Computed values

Crystal, Symmetry, System, Functional, Remark, Result, observed
Cd2MnSeTe2, Imm2, -3% biaxial strain in the (001) plane, hybrid DFT (HSE06), -, calculated band gap 1.37 eV, -
W2O3Se3, Cmm2, on the lattice of W2O3S3, DFT (PBEsol), -, density of states within about 0.2 eV of the Fermi level 0.055 states/eV per atom, -
GeSn2Mg3O6, Pmm2, at 6 GPa, PBE+D3(BJ), -, volume 13.1 Å³/atom, -
TiGe3O8, Immm, on the lattice of SiGe3O8, DFT (PBE), -, calculated band gap 1.99 eV, -
BiSbTe3, Cm, -, r2SCAN+rVV10, doubtful: it includes the strain energy of another functional's geometry, energy relative to the P2/m order 1.586 meV/atom, -
InAl3O6, R-3, -, DFT (r2SCAN), -, hole mass (harmonic mean over directions) 1.960 m_e; shear modulus (Hill average) 114.9 GPa; Young's modulus (Hill average) 287.9 GPa; elastic constant C11 433.3 GPa; elastic constant C12 143.5 GPa, -
Cu2MnSnS4, I-42m, on the lattice of Cu2MnSnSe4, RPBE, -, largest spin moment on one atom 4.169 μB, "Cu2MnSnS4 (I-42m): ordered moment 4.28 μB (for Mn, at 2 K, by neutron diffraction, on a single crystal)"
rock salt NiO, -, -1.6% biaxial strain in the (110) plane, DFT (r2SCAN), not the ground state, largest spin moment on one atom 1.694 μB, "unstrained NiO (Fm-3m): ordered moment 1.81 μB (single crystal, for Ni, spin moment gS, neutron diffraction)"
Ta2WCo9, R3m, +0.75% uniaxial strain along [0001], vdW-DF-cx, -, "density of states within about 0.4 eV of the Fermi level 0.999 states/eV per atom; energy relative to the unstrained cell 0.955 meV/atom; uniaxial stress, positive in tension 3.475 GPa", -
ScAl3O6, P-3m1, at 12 GPa, GW (G0W0@PBE), -, calculated smallest direct gap 6.804 eV, -
In8N7As, R3, -, PET-OMat-S (machine-learned potential), -, lowest optical phonon at the zone centre (negative if imaginary) 59.69 cm⁻¹, -
Ba2ZrPbO6, P4/mmm, +3% biaxial strain in the (001) plane, DFT (LDA), doubtful: the gap is so narrow that the bands may be crossed or inverted, calculated band gap 0.06 eV, -
Mo4SSe7, Pm, +1% uniaxial strain along [100], GFN1-xTB (tight binding), doubtful: it relaxed to a cell whose proportions differ from the given one's by over 8%, "hole mass (harmonic mean over directions) 1.237 m_e; energy relative to the unstrained cell 0.735 meV/atom; uniaxial stress, positive in tension 1.159 GPa", -
ScInAl2N4, P3m1, -, MACE-MPA-0+D3(BJ) (machine-learned potential), -, volume 12.5 Å³/atom, -
LiAg7, Fm-3m, +3% shear strain between [001] and [110], DFT (LDA), -, energy relative to the unstrained cell 2.510 meV/atom; shear stress 1.832 GPa, -
Fe2CoPd, P4/mmm, -3.6% uniaxial strain along [001], DFT (PBE), -, calculated band gap 0.00 eV, -
K2NaInAs2, Ibam, on the lattice of K2NaGaAs2, DFT (LDA), -, calculated smallest direct gap 0.614 eV, -
TiNbSi2, Pmm2, -, TPSS, doubtful: it includes the strain energy of another functional's geometry, formation energy -0.50 eV/atom, -
TaMoTe4, P-6m2, -, rev-vdW-DF2, -, density 8.351 g/cm³; mean distance to the nearest neighbour 2.768 Å; lattice constant a 3.606 Å; lattice constant c 13.90 Å; mean distance from the Te site to its 3 nearest neighbours 2.768 Å, -
SnO2, C2, +2% biaxial strain in the (001) plane, DFT (PBEsol), doubtful, hole mass (harmonic mean over directions) 6.438 m_e, -
Ga8P7Sb, Cm, +3% uniaxial strain along [010], GLLB-SC, -, mean electron effective mass 0.17 m_e, -
B4SbAs3, P-43m, -, DFT (PBEsol), -, shear modulus (Hill average) 112.8 GPa; Young's modulus (Hill average) 262.1 GPa; elastic constant C11 247.9 GPa; elastic constant C12 69.79 GPa; elastic constant C44 132.1 GPa, -
RbAsF6, R-3, -, r2SCAN+D4, -, formation energy -2.67 eV/atom, -
NbW2S6, -, "sheet, +2.4% uniaxial strain along a shortest lattice vector, other dimensions held", GFN1-xTB (tight binding), -, "density of states within about 0.2 eV of the Fermi level 0.606 states/eV per atom; energy relative to the unstrained cell 4.508 meV/atom; uniaxial stress, positive in tension 2.034 N/m", -
ZnHgI4, P-4m2, -2.4% uniaxial strain along [100], PBE+D3(BJ), -, lowest optical phonon at the zone centre (negative if imaginary) 13.01 cm⁻¹; mean electronic relative permittivity 5.381, -
wurtzite GaN, P63mc, -, GW (G0W0@PBE), -, calculated band gap 3.13 eV, "band gap 3.44 eV (2H, direct)"
GeCP2H5I3, Amm2, -, HSE06@PBE, -, calculated band gap 1.56 eV, -
MoB2, P63/mmc, at 16 GPa, PW91, -, density of states within about 0.4 eV of the Fermi level 0.279 states/eV per atom, -
NbTi2O6, C222, -, DFT (PBE), -, density of states within about 0.2 eV of the Fermi level 0.466 states/eV per atom; spin polarisation near the Fermi level 61.20 %; largest spin moment on one atom 0.213 μB, -
PbHgSeTe, R3m, at 0.5 GPa, PET-OMAD-S (machine-learned potential), -, volume 27.4 Å³/atom, -
In2SeS, R3m, "+2.25% biaxial strain in the (0001) plane, other dimensions held", HSE06@PBE, -, calculated smallest direct gap 0.654 eV, -
Mo2SSe3, -, atomically thin sheet, RPBE, doubtful, ionization energy 5.21 eV, -